At the GFN1-xTB (tight binding) level, In4NAs3 [R3m] (-1.6% biaxial strain in the (0001) plane) shows a volume of 24.2 Å³/atom.
At the LDA level, SnGe2Si2 [Imm2] shows a volume of 22.9 Å³/atom.
At the BEEF-vdW level, ZrMoSe4 [Pmmn] shows a volume of 24.6 Å³/atom.
According to PBEsol, Li4SnSiS6 [Cm, #8] has a volume of 20.6 Å³/atom.
According to PET-OMAD-S (machine-learned potential), Rb2NaP [P63/mmc] has a volume of 33.1 Å³/atom.
According to HSE06, Zr2CuPdAl2 [C2/m] has a volume of 16.8 Å³/atom.
According to SevenNet-0 (machine-learned potential), cobalt disilicide [I4/mcm, #140] has a volume of 12.3 Å³/atom. Measurements on CoSi2 (Fm-3m) find a volume of 12.87 Å³/atom (diffraction).
According to PBEsol, Ti4MoWAl6 [C2/m, #12] (-0.8% strain applied along the [010] axis) has a volume of 15.3 Å³/atom.
At the r2SCAN+D3(BJ) level, Ta2VC [P63/mmc] shows a volume of 13.9 Å³/atom.
According to HSE06, Ba3SrN4Br2 [P1, #1] has a volume of 24.1 Å³/atom.
At the LDA level, Sn4SSe2Te [P4mm, #99] shows a volume of 26.6 Å³/atom.
According to PBEsol, HfAgZn [P4/nmm, #129] has a volume of 17.3 Å³/atom.
According to PET-OMAD-S (machine-learned potential), Na3BiS4 [I-42m] has a volume of 29.5 Å³/atom.
According to r2SCAN, Fe2CoGe [P4/mmm] (+1% biaxial strain in the (100) plane) has a volume of 12.3 Å³/atom.
According to PET-MAD-S 1.6 (machine-learned potential), SnS2 [Pna21] has a volume of 27.9 Å³/atom.
According to r2SCAN+SOC, Y4In3GaSe2 [Pm] has a volume of 25.1 Å³/atom.